How well do first-principles methods describe CuTaN2 (R-3m)?

Lattice constant a. Calculations give 3.137 Å with r²SCAN. Experiment gives 3.136 Å (293 K, diffraction).

Band gap. Calculations give 0.53 eV with r²SCAN, 0.27 eV with GGA-PBEsol, 0.54 eV with rSCAN and 0.34 eV with LDA. Experiment gives 1.5 eV (delafossite, powder, diffuse reflectance).

Lattice constant c. Calculations give 15.09 Å with r²SCAN. In the lab it is 17.438 Å (powder).

Volume. Calculations give 10.81 Å³/atom with SevenNet-0 (machine-learned potential), 10.68 Å³/atom with rSCAN, 10.72 Å³/atom with r²SCAN and 10.39 Å³/atom with GGA-PBEsol. Experiment gives 12.38 Å³/atom (293 K, diffraction).